{"formula": "TlTe", "sg": "#225", "xc": "linear response in PBEsol", "dimensionless e-ph coupling constant": 0.80}
{"formula": "Cd2AlSbSe2", "sg": "#44", "xc": "HSE06", "total magnetic moment per atom [Bohr magnetons per atom]": 0.0}
{"formula": "PbZn19Sn2S19", "sg": "#156", "xc": "r²SCAN", "E_f [eV atom⁻¹]": -0.9}
{"formula": "WMo2Te2O15", "sg": "#9", "xc": "r²SCAN", "theoretical lowest direct bandgap [eV]": 1.79}
{"formula": "BaPb2P2", "sg": "P63/mmc", "xc": "r²SCAN+rVV10", "mass per unit volume [g/cm3]": 6.15, "decomposition energy (negative if stable) [meV/atom]": 46, "crystal binding energy relative to isolated atoms [eV atom⁻¹]": 3.69}
{"formula": "GaAlV2O8", "sg": "#8", "xc": "r²SCAN", "atomic volume [Å³ per atom]": 11}
{"formula": "NbS2Br2", "sg": "#12", "case": "temperature: 300", "xc": "Boltzmann equation in r²SCAN+rVV10", "average lattice thermal conductivity at 300 K from the Boltzmann transport equation with r2SCAN [W/m·K]": 4.58, "lowest directional κL at 300 K (r2SCAN, phonon BTE) [W/m·K]": 0.87, "r2SCAN+rVV10 anisotropy ratio (max/min) of the lattice thermal conductivity at 300 K": 8.7, "mean phonon Γ/ω (r2SCAN+vdW, 300 K) [%]": 1.2, "proportion of κL due to wave-like phonon tunnelling at 300 K (Boltzmann equation, r2SCAN) [%]": 2}
{"formula": "Cs2MoO2S2", "sg": "#15", "xc": "r²SCAN+rVV10", "E_f [eV atom⁻¹]": -1.8}
{"formula": "CsZnSb", "sg": "P63/mmc", "xc": "optB86b-vdW", "total magnetic moment per atom [Bohr magnetons per atom]": 0.0}
{"formula": "TlCuZrSe3", "sg": "#63", "xc": "r²SCAN+rVV10", "mass per unit volume [g/cm3]": 7.04, "decomposition energy (negative if stable) [meV/atom]": -24, "crystal binding energy relative to isolated atoms [eV atom⁻¹]": 4.45}
{"formula": "BaSrInNbO6", "sg": "#216", "xc": "r²SCAN", "E_f [eV atom⁻¹]": -2.9}
{"formula": "Ba2Mn2SbAsF2", "sg": "P4/nmm", "xc": "r²SCAN, averaged at 300 K", "⟨mh*⟩ [m_e]": 0.58}
{"formula": "Ag3GaTe2I2", "sg": "#115", "xc": "r²SCAN+rVV10", "largest principal effective mass of holes [m_e]": 1.35, "splitting between the top two valence bands at the VBM [eV]": 0.00, "smallest vertical gap to the next band up among states near the conduction band edge [eV]": 1.31, "minimum energy spacing between the highest and second-highest valence bands near the band edge [eV]": 0.00}
{"formula": "K2Sn2O3", "sg": "#166", "xc": "r²SCAN", "largest principal effective mass of holes [m_e]": 19.06, "hole DOS mass [m_e]": 16.42, "splitting between the top two valence bands at the VBM [eV]": 0.58, "minimum energy spacing between the highest and second-highest valence bands near the band edge [eV]": 0.43}
{"formula": "PtSn2", "sg": "#58", "xc": "r²SCAN", "theoretical electronic band gap [eV]": 0.0}
{"formula": "Se3Br2", "sg": "#5", "xc": "r²SCAN+rVV10", "total magnetic moment per atom [Bohr magnetons per atom]": 0.0}
{"formula": "Ba3SiO", "sg": "#148", "xc": "HSE06", "theoretical electronic band gap [eV]": 0.0, "measured": "Ba3SiO (orthorhombic inverse perovskite, Pnma): band gap 0.62 eV (ceramic, 300 K, diffuse reflectance)"}
{"formula": "Cs3TlF6", "sg": "#14", "xc": "r²SCAN, of the electrons alone, at long wavelengths", "index of refraction": 1.510, "refractive index anisotropy (Δn)": 0.005}
{"formula": "Tl3BS3", "sg": "#11", "xc": "r²SCAN, averaged at 300 K", "⟨mh*⟩ [m_e]": 0.65}
{"formula": "LaOsPO", "sg": "P4/nmm", "xc": "PET-MAD, quasi-harmonic to first order (on a structure that the potential relaxed and DFT didn't)", "αL (directional avg., 300 K, ML potential) [10⁻⁶/K]": 6.8, "mean linear thermal expansion coefficient from 300 to 1000 K predicted by a machine-learning potential [10⁻⁶/K]": 7.3, "average Grüneisen parameter at 300 K from a machine-learning potential": 1.08, "lattice thermal expansion coefficient (1/a)(da/dT) at 300 K with an ML potential [10⁻⁶/K]": 8.2, "coefficient of thermal expansion in the b direction at 300 K calculated with a machine learning interatomic potential [10⁻⁶/K]": 8.2, "thermal expansion coefficient along the c axis at 300 K from a machine-learned potential [10⁻⁶/K]": 3.9}
{"formula": "ZrPdAs", "sg": "#62", "xc": "r²SCAN", "signed spin polarisation of the current (majority +, minority −) [%]": 0.0, "minimum directional plasma frequency [eV]": 2.04, "largest plasma energy ħω_p along any direction [eV]": 2.69, "product of bulk resistivity and electron mean free path [10⁻¹⁶ Ω m²]": 25.5, "resistivity × electron MFP, best axis [10⁻¹⁶ Ω m²]": 20.5, "resistivity–mean free path product along the least favorable axis [10⁻¹⁶ Ω m²]": 35.5}
{"formula": "Zr2AuH2", "sg": "#139", "xc": "r²SCAN", "planar-surface αs [%]": 47, "−ε1/ε2 at 633 nm": 0.00, "reflectivity at 633 nm [%]": 46, "visible light transmission (VLT) at 10 nm film thickness [%]": 39, "reflectance difference between polarizations at 633 nm [points]": 3, "ωp,mid/ωp,max (principal values)": 1}
{"formula": "YbPdIn2", "sg": "#63", "xc": "r²SCAN", "mass per unit volume [g/cm3]": 9.48, "decomposition energy (negative if stable) [meV/atom]": -38, "crystal binding energy relative to isolated atoms [eV atom⁻¹]": 3.46, "Fermi-level density of states [per eV per atom]": 0.72}
{"formula": "Ga2MoO6", "sg": "P42/mnm", "case": "temperature: 300", "xc": "Boltzmann equation in PET-MAD, on a structure that the potential relaxed and DFT didn't", "mean lattice thermal conductivity κL at 300 K (BTE, machine learning potential) [W/m·K]": 5.22, "lattice thermal conductivity along the most conductive direction at 300 K from the Boltzmann transport equation with a machine-learned potential [W/m·K]": 5.28, "lattice thermal conductivity along the least conductive direction at 300 K (BTE, machine-learned potential) [W/m·K]": 5.09, "lattice thermal conductivity anisotropy ratio κ_max/κ_min at 300 K (BTE, machine-learned potential)": 1.04, "mean phonon thermal conductivity κph at 300 K for isotopically pure material (Boltzmann transport, machine-learned force field) [W/m·K]": 5.24, "mean frequency-normalised phonon linewidth at 300 K from MLIP-based Boltzmann transport [%]": 5.0}